Computed values

TPSS run on ordered Hf0.75Ti0.25N (space group Pm-3m), under biaxial strain of +2% in the (111) plane finished: calculated energy gap = 0.0 eV
rigid-ion Morse (force field) run on ScAl3O6 (space group R3), [0001] axis strained uniaxially by +2.4% (remark: without LO-TO splitting) finished: ω_max(Γ) = 858 cm⁻¹
rev-vdW-DF2 run on hexagonal BN finished: lattice constant a = 2.510 angstrom, lattice parameter c = 6.548 angstrom, calculated density = 2.307 g/cc, mean nearest-neighbor separation = 1.449 angstrom, minimum distance from N to its nearest neighbors = 1.449 angstrom, longest center-to-vertex distance in the N coordination polyhedron = 1.449 angstrom; vs experiment: a = 2.5, c = 6.66 Å (hexagonal, 298 K), density 2.2 g/cm³ (hexagonal)
PBEsol run on HgZn3S4 (space group P-4m2), -1.2% biaxial strain in the (001) plane finished: lattice constant a = 3.810 angstrom, lattice parameter c = 11.25 angstrom, calculated density = 5.338 g/cc, mean nearest-neighbor separation = 2.343 angstrom, minimum distance from S to its nearest neighbors = 2.314 angstrom, longest center-to-vertex distance in the S coordination polyhedron = 2.520 angstrom
PBE run on RuAg (space group Cmmm) finished: total magnetic moment per atom = 0.4 μ_B/atom
PBEsol run on CdTl2SnSb4 (space group Cm) (remark: doubtful) finished: DOS within ~0.2 eV of EF = 0.097 states/eV per atom
r2SCAN run on NbWSe4 (space group P-6m2), under biaxial strain of +1.2% in the (0001) plane finished: DOS within ~0.2 eV of EF = 0.446 states/eV per atom
AM05 run on CoNiAl2 (space group P2_1), [100] axis strained uniaxially by -1% finished: DOS within ~0.2 eV of EF = 0.757 states/eV per atom
PBEsol run on MnAuSb (space group P4/nmm) (remark: not the ground state) finished: total magnetic moment per atom = 1.0 μ_B/atom
PBEsol run on ordered Sn0.5Si0.5O2 (space group Cmmm) finished: orientationally averaged effective hole mass (harmonic average) = 1.321 mₑ
PBE run on Ga5AlN3Sb3 (space group Pm), under biaxial strain of -1% in the (010) plane finished: volume per atom = 22 Å³/atom
Stillinger-Weber (force field) run on Cd6S3Se2Te (space group Cm) finished: bulk elastic modulus = 55 GPa
PBE run on GeSiN2O (space group Cc) finished: lattice constant a = 9.210 angstrom, unit-cell edge length b = 5.685 angstrom, lattice parameter c = 5.030 angstrom, calculated density = 3.650 g/cc, mean nearest-neighbor separation = 1.707 angstrom, lattice angle β of the conventional cell = 90.70 °
PBEsol run on B1 NbC, under biaxial strain of -1.6% in the (001) plane finished: volume per atom = 11 Å³/atom; vs experiment: unstrained NbC (Fm-3m): volume 11.16 Å³/atom (diffraction)
MACE-MPA-0 (machine-learned potential) run on GaNbCGe (space group P3m1) finished: C44 = 15.94 GPa
SevenNet-l3i5 (machine-learned potential) run on Ag2GaAlO4 (space group P-3m1) (remark: without LO-TO splitting) finished: ω_max(Γ) = 676 cm⁻¹
PBEsol run on Sc2InN3 (space group P-3m1) (remark: doubtful) finished: refractive index difference ne − no = -0.054
PET-OMAD-S (machine-learned potential) run on CdSbGaS4 (space group I-4) finished: lowest zone-center optical phonon frequency (negative if imaginary) = 46.49 cm⁻¹
LDA run on vacancy-ordered double perovskite Rb2SnBr6 (space group Fm-3m) finished: volume per atom = 31 Å³/atom
HSE06@PBE run on PbPtHfO4 (space group I4mm) finished: calculated minimum direct band gap = 1.901 eV
HSEsol run on Ba2ZrTiO6 (space group P4/mmm), -1% uniaxial strain along [110] finished: calculated energy gap = 3.7 eV; vs experiment: unstrained Ba2ZrTiO6 (alloy, Pm-3m): band gap 3.3 eV (diffuse reflectance)
r2SCAN run on monoclinic Ag2CO3, [010] axis strained uniaxially by -2.4% (remark: doubtful) finished: orientationally averaged effective hole mass (harmonic average) = 1.165 mₑ
PBE run on LiAsF6 (space group R-3), under biaxial strain of +2% in the (10-10) plane finished: volume per atom = 13 Å³/atom
MACE-MPA-0 (machine-learned potential) run on WHfSi2 (space group Pmc2_1) (remark: doubtful: it relaxed to a cell whose proportions differ from the given one's by over 8%) finished: bulk elastic modulus = 158 GPa
PBEsol run on Y3Sc4N7 (space group R-3m), R-3m ordering, 29% unlike pairs finished: E_f = -1.9 eV per atom
RPBE run on Ba2HfPbO6 (space group P4/mmm) finished: calculated energy gap = 0.2 eV
GW (G0W0 from PBE) run on SiO2 (space group P3_121) finished: calculated energy gap = 9.0 eV; vs experiment: band gap 9.0 eV (quartz, approximate)
revPBE run on SC16 GaAs, under an applied pressure of 4 GPa (remark: doubtful; without LO-TO splitting) finished: ω_max(Γ) = 255 cm⁻¹; vs experiment: GaAs (F-43m) at ambient pressure: highest zone-centre phonon 268.2 cm⁻¹ (far-infrared ellipsometry)
PBE0@PBE run on LiAg7O4 (space group C2/m), under biaxial strain of +1.5% in the (100) plane finished: calculated energy gap = 2.0 eV
r2SCAN run on TiSnSSe3, sheet finished: WF = 6.0 eV
LDA run on Cs3FBr2 (space group P-6m2) finished: E_f = -2.4 eV per atom
PET-MAD-S 1.6 (machine-learned potential) run on ordered Sn0.25Si0.25Ge0.5 (space group P-4m2), under biaxial strain of +1% in the (001) plane finished: strain energy = 1.637 meV atom⁻¹, mean in-plane stress (negative in compression) = 1.011 GPa